| crystal | space group | system | functional | remark | result | observed |
|---|---|---|---|---|---|---|
| NbS2 | - | 2D slab, +2% in-plane biaxial strain | PET-OMat-S (machine-learned potential) | - | softest optical mode frequency at q = 0 (negative if unstable) 191.3 1/cm | - |
| MnCo4Ni3 | P-4m2, tetragonal | -0.8% isotropic strain within the (100) plane | DFT-PBEsol | - | c-axis lattice parameter 6.887 Å; ρ 9.231 g/cm³; mean nearest-neighbor separation 2.427 Å; minimum distance from Co to its nearest neighbors 2.411 Å; maximum distance from Co to its first-shell neighbors 2.496 Å; relative change in the (100) interplanar spacing 0.926 % | - |
| Mn2PAsS6 | - | 2D slab | DFT (LDA) | doubtful: it includes the strain energy of another functional's geometry | heat of formation -0.4 eV atom⁻¹ | - |
| Nb2WCN2 | I4mm, tetragonal | - | DFT-r2SCAN | - | heat of formation -0.6 eV atom⁻¹ | - |
| MgLaAlO4 | I4mm | - | DFT-r2SCAN | - | ρ 5.027 g/cm³; mean nearest-neighbor separation 1.876 Å; cell length a 3.822 Å; c-axis lattice parameter 11.50 Å; ⟨d⟩ from the Al site to its 9 NNs 2.439 Å | - |
| NiCu7 | Fm-3m, cubic | +1% isotropic strain within the (001) plane | GFN1-xTB (tight binding) | - | energy difference ΔE with respect to the unstrained lattice 0.525 meV atom⁻¹; half-trace of the in-plane stress tensor (compression negative) 0.489 GPa | - |
| cubic Cu3N | - | [001] axis strained uniaxially by -1.2% | DFT-PBEsol | - | energy difference ΔE with respect to the unstrained lattice 2.000 meV atom⁻¹ | - |
| Al2SeS | P-6m2 | -1.5% biaxial strain in the (0001) plane | PBE+D3(BJ) | - | theoretical minimum direct energy gap 2.366 eV | - |
| ordered Ta0.25Nb0.75P | C2, monoclinic | +1.5% isotropic strain within the (001) plane | r²SCAN+D3(BJ)-ATM | - | theoretical band-gap energy 0.0 eV | - |
| CaPbSn2O6 | P4/mmm, tetragonal | - | HSE06@PBE | - | theoretical minimum direct energy gap 4.402 eV | - |
| Cr2Se3 | R-3, rhombohedral | [0001] axis strained uniaxially by +1.5% | DFT-PBEsol | - | atomic volume 19 Å3/atom | unstrained Cr2Se3 (R-3): volume 19.49 Å³/atom (diffraction) |
| BiAlO3 | R3m, rhombohedral | [11-20] axis strained uniaxially by +1.5% | DFT-PBE | - | harmonic mean of the directional hole effective masses 1.420 m_0; energy difference ΔE with respect to the unstrained lattice 1.287 meV atom⁻¹; uniaxial stress (tension positive) 2.537 GPa | - |
| ZrTaW4N6 | P3m1, trigonal | +1% isotropic strain within the (0001) plane | DFT-PBEsol | doubtful | energy difference ΔE with respect to the unstrained lattice 3.536 meV atom⁻¹ | - |
| ScInAl2O6 | P-3m1 | at 9 GPa | DFT (LDA) | - | electron band mass 0.47 m_0 | - |
| BiFeO3 | R3m | - | DFT-PBE | - | atomic volume 13 Å3/atom | BiFeO3 (R3c): volume 12.48 Å³/atom (diffraction) |
| Fe2CoNi2 | I4mm, tetragonal | - | DFT-PBEsol | doubtful | average DOS within approximately ±0.2 eV of the Fermi level 0.967 states/eV per atom; degree of spin polarisation around EF -49.51 % | - |
| ordered Mg0.25Zn0.75O | R3m, rhombohedral | -1% isotropic strain within the (10-10) plane | DFT-PBE | - | electron band mass 0.19 m_0 | - |
| In2GaAlO6 | Cm, monoclinic | - | MACE-MPA-0 (machine-learned potential) | - | atomic volume 12 Å3/atom | - |
| SnZnO2 | P4mm, tetragonal | at a pressure of 6 GPa | DFT (LDA) | - | theoretical band-gap energy 0.7 eV | - |
| BiSbSe2Te | C2/m | -2% uniaxial strain along [001] | PBE+D3(BJ) | - | maximum distance from Te to its first-shell neighbors 3.188 Å; average transverse strain 0.707 % | - |
| ordered NbSe1.5Te0.5 | P-3m1, trigonal | P-3m1 ordered phase, 20% dissimilar pairs | PBE+D3(BJ) | - | heat of formation -0.8 eV atom⁻¹ | - |
| ordered In0.5Sc0.5N | P3m1, trigonal | +2% [1-100] uniaxial strain, lateral dimensions fixed | DFT-PBEsol | doubtful | harmonic mean of the directional hole effective masses 0.574 m_0 | - |
| Ga2PAs | Pmn21 | - | DFT-PBEsol | - | atomic volume 21 Å3/atom | - |
| ordered Ga0.5Al0.5Sb | R3m, rhombohedral | +1.5% isotropic strain within the (0001) plane | PBE+D3 | - | energy difference ΔE with respect to the unstrained lattice 4.545 meV atom⁻¹; half-trace of the in-plane stress tensor (compression negative) 1.598 GPa | - |